| Compound | Space group | Case | Method | Remark | Result | observed |
|---|---|---|---|---|---|---|
| ordered GaTe0.5S0.5 | - | S_{Te}⁰ in a sheet, supercell of 32 atoms | N12 | doubtful | IP 5.36 eV | - |
| Ti4WGe3 | I4/mcm | (1 0 1) face, 11.3 Å thick film | HSE06 hybrid DFT | - | work function 3.92 eV | - |
| SrCaHgAs2 | Cmc21 | (1 1 0) face, 12.7 Å thick film | HSE06 hybrid DFT | - | surface formation energy 0.85 J/m^2 | - |
| NbSn2 | I4/mmm | - | r²SCAN+D3(BJ)-ATM | - | average volume per atom 20.5 Å³ per atom | NbSn2 (Fddd): volume = 22.19 Å³/atom (diffraction) |
| Zr2O | - | (010) surface slab, about 8 Å thick, with hafnium in place of the outermost zirconium | DFT (PBEsol) | - | nearest-neighbor distance averaged over all atoms 2.213 angstrom; thickness d from the bottommost to the topmost atom 7.082 angstrom; distance from a substituted site to the nearest host atom in the film 2.148 angstrom | - |
| HfZr4C4N | I4/mmm | (110) surface, 7.0 Å film | HSEsol | - | calculated Eg 0.00 eV | - |
| 1T-NbS2 | P-3m1 | Ge substituting for S, 1 in 18 | optB88-vdW | - | density of states N(E) averaged over approximately EF ± 0.4 eV 0.530 states/eV per atom | - |
| MgRuCoSi | F-43m | Co_{Ru}⁰, supercell of 32 atoms | r²SCAN+rVV10 | - | density of states N(E) averaged over approximately EF ± 0.4 eV 0.448 states/eV per atom | - |
| SrPt2As2 | P21/c | (0 1 0) face, 8.9 Å thick film | LDA+SOC | - | work function 4.09 eV | - |
| Ba3Zn2SnPb3 | Cm | - | PET-OMAD-S (machine-learned potential) | doubtful: the cell and its end members may not have kept one structure | alloy formation enthalpy from the C2/m parent compounds Ba3Zn2Sn4 and Ba3Zn2Pb4 -7.915 meV atom⁻¹ | - |
| Pt2AuSn4 | - | (0001) surface slab, film thickness ~9 Å, plane indexed on the ordered lattice, Si replacing the outermost Sn atoms | DFT (PBEsol) | doubtful | density of states N(E) averaged over approximately EF ± 0.2 eV 0.535 states/eV per atom | - |
| ordered Hf0.25Zr0.25Ti0.5Si2 | Pmm2 | Lu_{Zr}, site fraction 1/4 | r²SCAN+SOC | - | density of states N(E) averaged over approximately EF ± 0.4 eV 0.233 states/eV per atom | - |